Relaxed structures from a DFT study of Re on As's site in As2Se3 (P21/c)

They can include metastable forms and reference structures, such as a clean host or a free molecule. Learned potentials proposed many of the starting structures, and made any amorphous part.

A periodic cell (As47ReSe72, charge +2, atomic moments summing to 1.7 μB), relaxed in r2SCAN+rVV10:
120
Lattice="0.1042 9.9959 12.0943 -0.1042 9.9959 -12.0943 -12.9675 9.9959 -0.0064" pbc="T T T"
Se -2.403 12.089 -10.81
Se -6.433 15.873 -10.265
As -3.823 13.184 -9.218
As -11.362 18 -9.248
Se -3.961 11.087 -7.908
Se -0.494 10.906 -7.781
Se -2.095 14.102 -7.624
Se -8.414 16.919 -7.522
Se -12.757 16.974 -7.528
Se -6.421 13.754 -7.252
Re -2.098 12.172 -6.371
As -5.77 11.675 -6.279
As -10.333 21.696 -6.144
As -2.704 8.257 -5.904
As -7.003 18.136 -5.935
As -11.35 18.208 -5.943
Se -2.05 6.202 -4.88
Se -4.036 12.653 -4.888
Se -2.054 16.097 -4.865
Se -10.717 16.157 -4.882
Se -6.352 16.109 -4.828
Se -8.883 12.969 -4.658
Se -0.532 12.769 -4.61
Se -8.91 22.933 -4.593
Se -4.228 9.061 -4.17
Se -8.51 19.033 -4.234
Se -4.177 19.03 -4.238
Se -12.843 19.076 -4.222
As -4.82 6.934 -3.203
As -0.458 6.968 -3.222
As -9.136 16.939 -3.224
As -4.771 16.946 -3.188
As -0.472 16.906 -3.2
As -10.226 11.954 -2.93
As -5.962 21.925 -2.902
As -10.31 21.975 -2.837
As -1.791 11.863 -2.689
As -6.273 11.948 -2.639
Se -2.151 4.088 -2.007
Se -10.87 24.102 -1.852
Se -10.787 14.01 -1.841
Se -2.368 14.028 -1.803
Se -6.622 14.182 -1.769
Se -6.228 7.955 -1.478
Se -1.866 7.993 -1.498
Se -1.884 17.941 -1.489
Se -10.524 17.967 -1.491
Se -6.18 17.986 -1.481
Se -8.364 11.199 -1.367
Se -4.342 21.182 -1.269
Se -0.046 1.139 -1.226
Se -0.046 11.203 -1.173
Se -8.719 21.17 -1.188
Se -4.63 11.157 -1.075
As -3.719 3.3 -0.334
As -12.378 13.178 -0.161
As -8.044 23.23 -0.156
As -3.869 13.24 -0.06
As -12.377 23.258 -0.127
As -8.067 13.261 -0.012
As -4.816 6.745 0.115
As -0.448 6.78 0.068
As -9.144 16.724 0.108
As -0.499 16.725 0.133
As -4.781 16.771 0.127
As -9.15 26.742 0.119
Se -8.493 8.787 1.197
Se -4.191 8.784 1.2
Se -12.812 18.796 1.183
Se -8.507 18.766 1.171
Se -4.149 18.813 1.191
Se -12.84 28.777 1.185
Se -10.952 22.019 1.435
Se -6.59 21.998 1.437
Se -11.017 11.923 1.469
Se -6.707 12 1.549
Se -2.407 11.994 1.452
Se -2.015 5.905 1.742
Se -10.657 15.867 1.832
Se -6.295 15.887 1.845
Se -2.016 15.873 1.85
Se -10.654 25.89 1.841
As -2.588 7.984 2.82
As -11.224 17.986 2.83
As -6.927 17.991 2.834
As -2.572 17.997 2.85
As -6.919 7.976 2.858
As -12.421 12.885 3.221
As -3.756 12.987 3.236
As -12.365 23.007 3.16
As -7.97 23.001 3.2
As -8.139 13.012 3.275
Se -12.929 20.865 4.118
Se -8.748 10.868 4.21
Se -4.357 10.857 4.196
Se -8.584 20.875 4.152
Se -3.974 6.928 4.557
Se -12.64 16.984 4.555
Se -8.324 16.987 4.571
Se -3.999 17.033 4.588
Se -10.761 23.77 4.809
Se -10.928 13.745 4.89
Se -2.127 13.741 4.86
Se -6.531 13.759 4.904
As -10.159 21.694 5.829
As -5.871 11.684 5.916
As -1.455 11.675 5.869
As -2.564 8.156 6.153
As -11.248 18.206 6.154
As -6.909 18.213 6.155
Se -10.588 16.17 7.227
Se -6.313 16.17 7.236
Se -4.456 12.925 7.478
Se -0.029 12.903 7.451
Se -12.78 19.023 7.871
Se -8.451 19.099 7.863
As -9.028 16.991 8.898
As -1.477 11.93 9.163
Se -6.448 14.052 10.194
Se -10.44 18 10.628

A periodic cell (As47ReSe72, charge -2), relaxed in r2SCAN+rVV10:
120
Lattice="0.1042 9.9959 12.0943 -0.1042 9.9959 -12.0943 -12.9675 9.9959 -0.0064" pbc="T T T"
Se -2.515 12.177 -10.724
Se -6.475 15.928 -10.17
As -11.422 18.127 -9.174
As -3.905 13.322 -9.036
Se -0.614 10.91 -8.03
Se -4.229 11.119 -7.966
Se -8.456 17.051 -7.486
Se -12.875 17.184 -7.423
Se -6.656 13.803 -7.284
Se -2.421 13.813 -7.238
As -6.006 11.71 -6.356
Re -2.286 11.459 -6.287
As -10.429 21.714 -6.28
As -7.024 18.24 -5.896
As -11.386 18.345 -5.828
As -2.726 9.189 -5.711
Se -2.103 6.614 -4.879
Se -4.251 12.685 -4.902
Se -2.045 16.148 -4.853
Se -10.711 16.223 -4.889
Se -6.355 16.177 -4.862
Se -0.479 12.352 -4.806
Se -8.901 12.913 -4.61
Se -9.043 22.912 -4.639
Se -4.176 19.062 -4.163
Se -8.492 19.057 -4.135
Se -4.514 9.213 -4.018
Se -12.679 19.088 -3.943
As -0.529 6.898 -3.179
As -4.777 6.974 -3.206
As -9.135 16.92 -3.2
As -4.794 16.946 -3.174
As -0.492 16.956 -3.166
As -5.805 11.854 -2.968
As -1.707 11.755 -2.866
As -10.299 11.941 -2.852
As -10.455 21.957 -2.874
As -6.098 21.97 -2.89
Se -2.362 4.16 -1.986
Se -6.435 14.036 -2.029
Se -2.234 13.983 -1.964
Se -10.903 14.064 -1.888
Se -10.973 24.099 -1.896
Se -6.209 17.952 -1.455
Se -6.282 7.872 -1.41
Se -1.887 7.962 -1.411
Se -10.508 17.928 -1.447
Se -1.903 17.972 -1.445
Se -0.18 1.244 -1.23
Se -8.659 11.2 -1.238
Se -8.84 21.179 -1.201
Se -4.488 21.242 -1.236
Se -4.411 11.188 -1.143
Se -0.049 11.15 -1.119
As -7.972 13.276 -0.283
As -3.845 3.336 -0.236
As -12.474 13.276 -0.163
As -3.763 13.308 -0.198
As -12.5 23.254 -0.168
As -8.208 23.25 -0.186
As -4.858 6.725 0.173
As -0.485 6.773 0.169
As -9.093 16.725 0.162
As -4.751 16.816 0.179
As -0.541 16.753 0.205
As -9.201 26.731 0.203
Se -12.803 28.841 1.141
Se -8.56 8.814 1.199
Se -4.225 8.801 1.2
Se -12.758 18.81 1.215
Se -8.477 18.796 1.198
Se -4.202 18.926 1.162
Se -6.67 12.066 1.411
Se -6.759 22.074 1.442
Se -11.19 12.041 1.479
Se -2.396 12.097 1.466
Se -11.049 22.105 1.475
Se -1.981 5.95 1.916
Se -10.614 15.88 1.877
Se -6.236 15.965 1.922
Se -2.068 16.069 1.98
Se -10.723 25.972 1.963
As -2.533 18.299 2.84
As -6.967 8.067 2.863
As -2.62 8.075 2.851
As -11.207 17.995 2.876
As -6.888 18.076 2.888
As -8.168 13.048 3.107
As -12.66 13.046 3.208
As -3.82 13.11 3.181
As -12.45 23.117 3.186
As -8.194 23.07 3.158
Se -8.752 10.926 4.078
Se -4.408 10.974 4.148
Se -8.781 20.933 4.123
Se -0.125 11.002 4.154
Se -4.021 7.084 4.584
Se -12.654 17.016 4.586
Se -8.299 17.043 4.598
Se -3.862 17.648 4.728
Se -10.986 13.775 4.82
Se -6.625 13.825 4.816
Se -2.275 13.91 4.884
Se -10.861 23.832 4.871
As -5.969 11.768 5.853
As -1.608 11.839 5.898
As -10.253 21.752 5.892
As -2.579 8.222 6.192
As -11.255 18.223 6.198
As -6.913 18.266 6.235
Se -10.645 16.156 7.237
Se -6.271 16.187 7.23
Se -4.598 12.992 7.475
Se -0.174 13.017 7.481
Se -12.756 19.076 7.928
Se -8.479 19.051 7.95
As -9.066 16.922 8.913
As -1.621 12.027 9.183
Se -6.616 14.097 10.172
Se -10.468 17.939 10.652

A periodic cell (As47ReSe72, charge +1, atomic moments summing to 2.5 μB), relaxed in r2SCAN+rVV10:
120
Lattice="0.1042 9.9959 12.0943 -0.1042 9.9959 -12.0943 -12.9675 9.9959 -0.0064" pbc="T T T"
Se -2.5 12.126 -10.726
Se -6.435 15.919 -10.257
As -11.359 18.059 -9.255
As -3.947 13.146 -9.08
Se -0.551 10.982 -7.88
Se -4.174 11.038 -7.791
Se -8.429 17.019 -7.527
Se -12.78 17.064 -7.529
Se -2.41 13.987 -7.369
Se -6.584 13.82 -7.284
Re -2.168 11.88 -6.311
As -6 11.778 -6.228
As -10.357 21.712 -6.238
As -2.676 8.363 -5.874
As -11.361 18.263 -5.925
As -7.027 18.251 -5.934
Se -2.039 6.27 -4.898
Se -10.716 16.195 -4.893
Se -6.376 16.205 -4.87
Se -2.049 16.157 -4.87
Se -0.555 12.669 -4.67
Se -4.418 12.875 -4.714
Se -8.916 12.966 -4.624
Se -8.957 22.949 -4.648
Se -4.238 9.12 -4.165
Se -12.832 19.087 -4.165
Se -8.537 19.078 -4.205
Se -4.174 19.085 -4.2
As -4.822 6.976 -3.21
As -0.461 6.964 -3.198
As -9.141 16.961 -3.221
As -4.796 16.981 -3.202
As -0.478 16.96 -3.201
As -5.953 11.922 -2.87
As -10.3 11.956 -2.872
As -10.358 21.977 -2.896
As -6.036 21.962 -2.911
As -1.82 11.847 -2.746
Se -2.285 4.126 -1.96
Se -6.523 14.089 -1.954
Se -2.334 14.046 -1.895
Se -10.891 14.07 -1.87
Se -10.924 24.103 -1.907
Se -6.23 7.978 -1.481
Se -1.875 7.993 -1.48
Se -10.537 17.971 -1.484
Se -6.205 17.996 -1.481
Se -1.893 17.978 -1.484
Se -0.139 1.207 -1.221
Se -8.662 11.206 -1.246
Se -0.097 11.2 -1.182
Se -8.774 21.192 -1.227
Se -4.441 21.216 -1.245
Se -4.494 11.189 -1.127
As -3.821 3.316 -0.261
As -12.462 13.257 -0.18
As -8.048 13.278 -0.212
As -12.441 23.279 -0.179
As -8.135 23.258 -0.19
As -3.828 13.29 -0.127
As -4.812 6.772 0.119
As -0.485 6.771 0.122
As -9.139 16.748 0.117
As -4.787 16.802 0.129
As -0.493 16.766 0.123
As -9.161 26.75 0.119
Se -12.809 28.826 1.148
Se -8.506 8.812 1.164
Se -4.2 8.829 1.178
Se -12.814 18.819 1.169
Se -8.505 18.813 1.153
Se -4.151 18.865 1.166
Se -6.71 12.047 1.435
Se -2.4 12.068 1.443
Se -6.714 22.026 1.416
Se -11.036 22.059 1.415
Se -11.108 12.041 1.471
Se -2.024 5.956 1.84
Se -10.65 15.915 1.847
Se -6.283 15.956 1.865
Se -2.005 15.955 1.86
Se -10.673 25.931 1.852
As -6.928 8.04 2.834
As -2.604 8.074 2.835
As -11.238 18.035 2.835
As -6.932 18.066 2.833
As -2.551 18.099 2.821
As -8.145 13.06 3.147
As -12.536 13.043 3.174
As -3.804 13.063 3.183
As -8.105 23.036 3.158
As -12.435 23.056 3.159
Se -8.749 10.927 4.113
Se -0.065 10.935 4.138
Se -4.387 10.935 4.154
Se -8.67 20.92 4.161
Se -4.014 7.076 4.572
Se -12.654 17.029 4.558
Se -8.328 17.041 4.56
Se -3.963 17.171 4.585
Se -6.579 13.813 4.829
Se -2.217 13.828 4.845
Se -10.834 23.814 4.817
Se -10.98 13.77 4.86
As -5.922 11.751 5.862
As -1.57 11.765 5.872
As -10.22 21.752 5.869
As -2.57 8.231 6.17
As -11.259 18.247 6.162
As -6.945 18.268 6.165
Se -10.623 16.189 7.206
Se -6.282 16.214 7.202
Se -4.531 12.982 7.461
Se -0.159 12.988 7.464
Se -12.769 19.08 7.892
Se -8.463 19.088 7.892
As -9.048 16.965 8.878
As -1.585 11.986 9.18
Se -6.534 14.089 10.169
Se -10.448 17.981 10.609

A periodic cell (As47ReSe72, charge +2, atomic moments summing to 1.7 μB), relaxed in r2SCAN+rVV10:
120
Lattice="0.1042 9.9959 12.0943 -0.1042 9.9959 -12.0943 -12.9675 9.9959 -0.0064" pbc="T T T"
Se -2.417 12.083 -10.813
Se -6.437 15.877 -10.283
As -3.825 13.182 -9.22
As -11.36 18.003 -9.247
Se -3.963 11.088 -7.9
Se -0.503 10.912 -7.782
Se -2.095 14.101 -7.624
Se -8.41 16.925 -7.527
Se -12.761 16.98 -7.53
Se -6.439 13.745 -7.238
Re -2.105 12.178 -6.371
As -5.785 11.658 -6.287
As -10.327 21.702 -6.153
As -2.705 8.249 -5.899
As -7.001 18.133 -5.929
As -11.353 18.203 -5.937
Se -2.046 6.196 -4.88
Se -4.047 12.593 -4.863
Se -2.046 16.098 -4.864
Se -10.711 16.155 -4.876
Se -6.346 16.109 -4.818
Se -0.548 12.796 -4.617
Se -8.888 12.964 -4.647
Se -8.913 22.942 -4.595
Se -4.231 9.049 -4.167
Se -8.507 19.03 -4.226
Se -4.179 19.033 -4.235
Se -12.853 19.07 -4.222
As -4.818 6.923 -3.2
As -0.464 6.964 -3.216
As -9.135 16.937 -3.213
As -0.469 16.905 -3.192
As -4.77 16.951 -3.178
As -10.232 11.948 -2.924
As -5.978 21.918 -2.906
As -10.293 21.968 -2.836
As -1.786 11.861 -2.699
As -6.279 11.944 -2.632
Se -2.159 4.079 -2.004
Se -10.858 24.09 -1.854
Se -10.784 14.01 -1.834
Se -2.358 14.023 -1.797
Se -6.612 14.171 -1.757
Se -6.229 7.956 -1.489
Se -1.87 7.996 -1.502
Se -1.881 17.944 -1.489
Se -10.528 17.967 -1.491
Se -6.182 17.987 -1.475
Se -8.382 11.19 -1.353
Se -0.06 1.139 -1.221
Se -0.049 11.198 -1.171
Se -8.712 21.171 -1.183
Se -4.374 21.174 -1.25
Se -4.622 11.159 -1.088
As -3.738 3.295 -0.339
As -12.382 13.177 -0.167
As -8.032 23.229 -0.154
As -3.868 13.236 -0.067
As -12.372 23.256 -0.138
As -8.075 13.256 -0.012
As -4.812 6.754 0.108
As -0.445 6.787 0.066
As -9.139 16.732 0.108
As -0.501 16.729 0.136
As -4.781 16.773 0.135
As -9.149 26.744 0.115
Se -8.481 8.79 1.18
Se -4.176 8.793 1.184
Se -12.801 18.801 1.174
Se -8.493 18.773 1.167
Se -4.139 18.816 1.193
Se -12.827 28.782 1.178
Se -10.95 22.026 1.432
Se -6.599 21.99 1.437
Se -10.981 11.95 1.457
Se -6.699 12.01 1.548
Se -2.41 12 1.455
Se -2.016 5.911 1.734
Se -10.657 15.872 1.821
Se -6.298 15.891 1.847
Se -2.023 15.878 1.848
Se -10.661 25.895 1.83
As -2.583 7.993 2.816
As -11.222 17.989 2.828
As -6.923 17.996 2.839
As -6.918 7.98 2.85
As -2.572 17.997 2.856
As -12.419 12.876 3.213
As -3.764 12.992 3.231
As -12.368 23.009 3.155
As -7.972 22.999 3.194
As -8.132 13.019 3.268
Se 0.034 10.876 4.133
Se -8.734 10.874 4.207
Se -4.356 10.865 4.196
Se -8.578 20.873 4.155
Se -3.971 6.938 4.548
Se -12.628 16.979 4.554
Se -8.312 16.982 4.573
Se -4 17.03 4.588
Se -10.779 23.769 4.82
Se -10.924 13.745 4.879
Se -6.538 13.765 4.906
Se -2.15 13.751 4.864
As -10.158 21.693 5.827
As -5.87 11.694 5.91
As -1.468 11.69 5.87
As -2.562 8.158 6.157
As -11.243 18.202 6.163
As -6.905 18.207 6.163
Se -10.574 16.165 7.226
Se -6.298 16.161 7.231
Se -4.457 12.928 7.479
Se -0.037 12.908 7.461
Se -12.776 19.02 7.878
Se -8.444 19.09 7.871
As -9.021 16.982 8.902
As -1.486 11.924 9.162
Se -6.451 14.048 10.187
Se -10.433 18.004 10.62

A periodic cell (As47ReSe72), relaxed in r2SCAN+rVV10:
120
Lattice="0.1042 9.9959 12.0943 -0.1042 9.9959 -12.0943 -12.9675 9.9959 -0.0064" pbc="T T T"
Se -2.586 12.113 -10.708
Se -6.444 15.922 -10.239
As -11.317 18.055 -9.23
As -3.909 13.258 -8.998
Se -0.45 10.732 -7.983
Se -4.269 11.07 -7.835
Se -8.413 17.017 -7.518
Se -12.766 17.128 -7.489
Se -6.646 13.815 -7.254
Se -2.343 13.627 -7.224
Re -2.137 11.248 -6.504
As -6.058 11.79 -6.172
As -10.458 21.697 -6.198
As -11.272 18.246 -5.867
As -7.007 18.225 -5.906
As -2.692 8.947 -5.78
Se -2 6.664 -4.989
Se -2.048 16.117 -4.873
Se -10.632 16.153 -4.887
Se -6.356 16.165 -4.867
Se -0.869 12.41 -4.753
Se -8.954 12.94 -4.604
Se -9.061 22.935 -4.619
Se -4.615 12.862 -4.543
Se -4.191 19.041 -4.183
Se -8.505 19.053 -4.17
Se -4.406 9.24 -4.075
Se -12.59 19.071 -4.003
As -4.786 7.013 -3.234
As -0.458 6.955 -3.188
As -9.09 16.925 -3.185
As -4.801 16.937 -3.175
As -0.497 16.915 -3.184
As -10.384 11.947 -2.872
As -10.46 21.966 -2.866
As -6.104 21.956 -2.893
As -6.152 11.949 -2.804
As -1.876 11.591 -2.707
Se -2.36 13.851 -1.954
Se -2.337 4.143 -1.923
Se -10.958 14.07 -1.884
Se -6.703 14.101 -1.865
Se -11.024 24.089 -1.887
Se -6.234 7.939 -1.47
Se -10.506 17.926 -1.458
Se -1.896 17.936 -1.458
Se -6.207 17.97 -1.462
Se -1.85 7.97 -1.445
Se -0.198 1.208 -1.222
Se -8.826 11.182 -1.182
Se -8.884 21.179 -1.196
Se -4.517 21.213 -1.227
Se -0.108 11.108 -1.114
Se -4.676 11.185 -1.056
As -3.88 3.303 -0.229
As -12.487 13.24 -0.161
As -12.533 23.231 -0.168
As -8.205 23.241 -0.174
As -8.221 13.255 -0.137
As -3.866 13.26 -0.143
As -4.817 6.75 0.133
As -9.148 26.732 0.142
As -0.465 6.75 0.16
As -9.112 16.724 0.164
As -0.514 16.738 0.18
As -4.789 16.796 0.172
Se -12.74 28.809 1.128
Se -8.484 8.808 1.157
Se -4.156 8.801 1.181
Se -12.777 18.792 1.206
Se -8.481 18.8 1.173
Se -4.166 18.889 1.151
Se -6.788 22.025 1.428
Se -11.127 12.018 1.469
Se -6.825 12.063 1.493
Se -2.469 12.061 1.481
Se -11.1 22.067 1.463
Se -2.002 5.913 1.868
Se -10.637 15.882 1.873
Se -6.276 15.952 1.914
Se -2.042 16.007 1.941
Se -10.653 25.919 1.885
As -6.92 8.046 2.844
As -2.527 18.203 2.814
As -2.594 8.026 2.862
As -11.223 17.996 2.875
As -6.915 18.066 2.871
As -12.636 12.995 3.143
As -8.253 13.057 3.207
As -3.873 13.081 3.204
As -8.161 23.037 3.173
As -12.494 23.082 3.186
Se -8.824 10.918 4.177
Se -4.438 10.95 4.179
Se -0.147 10.973 4.175
Se -8.751 20.918 4.157
Se -4.006 7.008 4.575
Se -12.662 17 4.577
Se -8.327 17.035 4.579
Se -3.868 17.491 4.687
Se -11.143 13.723 4.881
Se -6.67 13.813 4.877
Se -2.323 13.879 4.893
Se -10.899 23.821 4.854
As -5.979 11.754 5.884
As -1.642 11.817 5.908
As -10.272 21.75 5.879
As -2.586 8.188 6.185
As -11.274 18.223 6.186
As -6.951 18.271 6.192
Se -10.603 16.162 7.201
Se -6.249 16.215 7.194
Se -4.597 12.983 7.49
Se -0.225 13.037 7.489
Se -12.792 19.04 7.91
Se -8.486 19.066 7.918
As -9.043 16.932 8.89
As -1.643 12.017 9.198
Se -6.611 14.077 10.184
Se -10.453 17.934 10.619

A periodic cell (As47ReSe72, charge -2), relaxed in r2SCAN+rVV10:
120
Lattice="0.1042 9.9959 12.0943 -0.1042 9.9959 -12.0943 -12.9675 9.9959 -0.0064" pbc="T T T"
Se -2.523 12.169 -10.729
Se -6.48 15.935 -10.174
As -11.42 18.129 -9.172
As -3.897 13.318 -9.038
Se -0.608 10.914 -8.04
Se -4.219 11.11 -7.962
Se -8.456 17.055 -7.479
Se -12.874 17.2 -7.432
Se -6.674 13.789 -7.259
Se -2.421 13.819 -7.239
As -5.999 11.691 -6.352
Re -2.281 11.458 -6.287
As -10.441 21.719 -6.284
As -7.02 18.24 -5.89
As -11.376 18.335 -5.827
As -2.721 9.177 -5.715
Se -2.083 6.6 -4.89
Se -4.249 12.656 -4.894
Se -2.039 16.145 -4.856
Se -10.7 16.213 -4.89
Se -6.345 16.178 -4.859
Se -0.492 12.37 -4.816
Se -8.907 12.929 -4.61
Se -9.041 22.908 -4.64
Se -4.18 19.067 -4.173
Se -8.497 19.059 -4.14
Se -4.524 9.201 -4.026
Se -12.674 19.081 -3.947
As -0.53 6.892 -3.179
As -4.784 6.966 -3.207
As -9.134 16.923 -3.198
As -0.497 16.946 -3.162
As -4.789 16.954 -3.171
As -5.825 11.854 -2.96
As -1.7 11.752 -2.869
As -10.3 11.946 -2.858
As -10.444 21.949 -2.876
As -6.099 21.964 -2.902
Se -2.343 4.16 -1.979
Se -6.451 14.032 -2.013
Se -2.225 13.977 -1.959
Se -10.895 14.069 -1.883
Se -10.967 24.089 -1.895
Se -6.2 17.963 -1.457
Se -6.281 7.873 -1.418
Se -1.884 7.961 -1.411
Se -10.507 17.927 -1.446
Se -1.903 17.977 -1.448
Se -0.184 1.242 -1.225
Se -8.676 11.193 -1.233
Se -8.843 21.175 -1.2
Se -4.504 21.239 -1.236
Se -0.063 11.144 -1.114
Se -4.427 11.189 -1.144
As -7.999 13.268 -0.268
As -3.846 3.332 -0.246
As -12.465 13.275 -0.171
As -3.767 13.307 -0.204
As -12.49 23.249 -0.171
As -8.2 23.247 -0.188
As -4.856 6.734 0.177
As -0.483 6.778 0.176
As -9.091 16.732 0.163
As -4.751 16.819 0.182
As -0.543 16.761 0.21
As -9.201 26.739 0.201
Se -12.795 28.846 1.144
Se -8.546 8.823 1.193
Se -4.22 8.815 1.196
Se -12.749 18.817 1.211
Se -8.461 18.803 1.187
Se -4.192 18.93 1.156
Se -6.686 12.067 1.421
Se -6.782 22.061 1.435
Se -11.146 12.061 1.464
Se -2.393 12.104 1.464
Se -11.057 22.089 1.479
Se -1.991 5.967 1.917
Se -10.617 15.89 1.872
Se -6.242 15.967 1.92
Se -2.075 16.077 1.985
Se -10.729 25.978 1.953
As -2.538 18.303 2.849
As -6.968 8.074 2.87
As -2.623 8.094 2.859
As -11.204 18.004 2.879
As -6.888 18.076 2.89
As -8.176 13.05 3.115
As -12.654 13.041 3.187
As -3.816 13.112 3.177
As -12.457 23.112 3.185
As -8.19 23.062 3.162
Se -8.749 10.925 4.097
Se -8.778 20.93 4.129
Se -4.396 10.982 4.158
Se -0.124 11 4.168
Se -4.023 7.096 4.59
Se -12.649 17.018 4.585
Se -8.3 17.034 4.591
Se -3.86 17.638 4.738
Se -11.007 13.781 4.822
Se -6.639 13.83 4.825
Se -2.287 13.914 4.887
Se -10.877 23.836 4.875
As -5.967 11.774 5.849
As -1.617 11.845 5.9
As -10.253 21.759 5.892
As -2.572 8.223 6.196
As -11.252 18.221 6.202
As -6.916 18.253 6.232
Se -10.618 16.154 7.227
Se -6.269 16.173 7.221
Se -4.594 12.992 7.473
Se -0.181 13.023 7.483
Se -8.48 19.049 7.939
Se -12.77 19.065 7.921
As -9.055 16.923 8.917
As -1.62 12.025 9.183
Se -6.613 14.088 10.165
Se -10.466 17.942 10.646

A periodic cell (As47ReSe72, charge -1, atomic moments summing to 0.9 μB), relaxed in r2SCAN+rVV10:
120
Lattice="0.1042 9.9959 12.0943 -0.1042 9.9959 -12.0943 -12.9675 9.9959 -0.0064" pbc="T T T"
Se -2.551 12.16 -10.739
Se -6.464 15.928 -10.201
As -11.374 18.103 -9.213
As -3.912 13.299 -9.036
Se -0.543 10.834 -7.986
Se -4.259 11.073 -7.97
Se -8.438 17.033 -7.503
Se -12.822 17.175 -7.47
Se -6.655 13.787 -7.256
Se -2.418 13.732 -7.228
Re -2.265 11.358 -6.386
As -5.994 11.704 -6.302
As -10.482 21.709 -6.257
As -7.017 18.229 -5.901
As -11.328 18.297 -5.856
As -2.75 9.084 -5.753
Se -2.053 6.701 -4.976
Se -2.042 16.135 -4.874
Se -10.676 16.187 -4.9
Se -6.347 16.17 -4.869
Se -0.631 12.43 -4.77
Se -4.409 12.728 -4.743
Se -8.948 12.935 -4.62
Se -9.071 22.917 -4.645
Se -8.505 19.045 -4.156
Se -4.19 19.053 -4.176
Se -4.503 9.202 -4.045
Se -12.63 19.093 -3.984
As -4.81 6.969 -3.222
As -0.507 6.951 -3.202
As -9.121 16.913 -3.198
As -4.792 16.941 -3.177
As -0.496 16.92 -3.176
As -10.355 11.947 -2.878
As -5.988 11.889 -2.907
As -10.467 21.948 -2.888
As -6.114 21.952 -2.908
As -1.785 11.688 -2.821
Se -2.347 4.152 -1.979
Se -2.316 13.92 -1.983
Se -6.573 14.062 -1.976
Se -10.936 14.067 -1.888
Se -11.004 24.084 -1.911
Se -10.516 17.921 -1.463
Se -1.903 17.946 -1.459
Se -6.209 17.952 -1.465
Se -6.275 7.885 -1.446
Se -1.88 7.976 -1.441
Se -0.203 1.231 -1.234
Se -8.75 11.186 -1.23
Se -8.876 21.174 -1.211
Se -4.515 21.23 -1.243
Se -0.109 11.139 -1.128
Se -4.56 11.184 -1.118
As -3.866 3.325 -0.256
As -12.494 13.263 -0.171
As -8.106 13.26 -0.231
As -3.83 13.284 -0.191
As -12.516 23.249 -0.184
As -8.212 23.24 -0.193
As -4.843 6.736 0.156
As -0.485 6.77 0.153
As -9.117 16.723 0.157
As -0.53 16.747 0.193
As -4.774 16.798 0.173
As -9.181 26.732 0.17
Se -4.182 18.901 1.143
Se -12.779 28.829 1.126
Se -8.514 8.813 1.167
Se -4.198 8.806 1.179
Se -12.768 18.81 1.193
Se -8.477 18.797 1.169
Se -6.768 12.065 1.442
Se -6.786 22.044 1.419
Se -11.177 12.044 1.475
Se -2.445 12.091 1.46
Se -11.09 22.085 1.456
Se -2.002 5.95 1.885
Se -10.645 15.89 1.868
Se -6.266 15.951 1.91
Se -10.698 25.954 1.92
Se -2.06 16.035 1.961
As -2.536 18.249 2.826
As -6.947 8.063 2.855
As -2.613 8.071 2.853
As -11.222 18.009 2.867
As -6.91 18.065 2.87
As -8.237 13.056 3.142
As -12.693 13.024 3.182
As -3.863 13.105 3.179
As -8.166 23.047 3.165
As -12.49 23.101 3.173
Se -8.819 10.927 4.118
Se -8.765 20.921 4.139
Se -4.431 10.971 4.155
Se -0.148 10.988 4.155
Se -4.015 7.062 4.579
Se -12.664 17.017 4.573
Se -8.328 17.03 4.572
Se -3.884 17.558 4.697
Se -11.097 13.759 4.845
Se -6.679 13.817 4.837
Se -2.32 13.899 4.882
Se -10.901 23.827 4.851
As -5.995 11.76 5.851
As -1.638 11.832 5.89
As -10.274 21.753 5.873
As -2.58 8.212 6.191
As -11.268 18.221 6.189
As -6.948 18.247 6.205
Se -10.622 16.154 7.206
Se -6.283 16.179 7.202
Se -4.614 12.979 7.466
Se -0.211 13.031 7.47
Se -12.778 19.046 7.92
Se -8.495 19.048 7.922
As -9.06 16.918 8.897
As -1.64 12.017 9.174
Se -6.623 14.077 10.161
Se -10.467 17.93 10.628
